DFT results

| crystal | space group | case | theory | result | experiment |
|---|---|---|---|---|---|
| C15 HfW2 | Fd-3m | (210) surface | r2SCAN meta-GGA | surface energy σ 3.42 J/m² | - |
| Ba3Si4C6 | P6/mmm, hexagonal | - | r2SCAN meta-GGA | net spin moment 0.00 μB per atom | - |
| Y2O3 | R-3c, rhombohedral | - | HSE06 hybrid DFT | computed direct gap E_g^dir 6.16 eV; computed band gap in the presence of spin-orbit coupling 6.05 eV | Y2O3 (Ia-3): band gap 5.6 eV (approximate value), band gap 5.6 eV (approximate) |
| CaRuAl | Imma | - | r2SCAN meta-GGA | volume 18.7 Å3/atom | - |
| HgRbI3 | P4/mmm, tetragonal | - | DD-RSH-CAM with spin-orbit coupling | computed band gap 1.57 eV | - |
| MoMgO4 | P-1, triclinic | - | r²SCAN, at 300 K with vibrations | r2SCAN volume at 300 K including vibrational effects 13.26 Å3/atom | MoMgO4 (C2/m): volume 13.23 Å³/atom (293 K, diffraction) |
| NaAgF2 | R-3m | - | r²SCAN+rVV10 | rigidity modulus 13 GPa; tensile modulus 37 GPa | - |
| Mg32TeSe25S6 | P3m1, trigonal | (10-10)-oriented surface | r2SCAN meta-GGA | surface energy σ 0.51 J/m² | - |
| Zn3HgP8 | Pc, monoclinic | - | r2SCAN meta-GGA | density ρ 4.37 g cm⁻³; energy above the lowest-energy combination of other phases 2 meV atom⁻¹; crystal binding energy relative to isolated atoms 2.92 eV/atom | - |
| La2MgSnO6 | P21/c | - | r2SCAN meta-GGA | computed band gap 4.81 eV | - |
| CuSb2Te | P-3m1, trigonal | - | r²SCAN+D4 | volume 27.3 Å3/atom | - |
| CrGeTeO8 | C2221, orthorhombic | - | r²SCAN+rVV10 | net spin moment 0.00 μB per atom | - |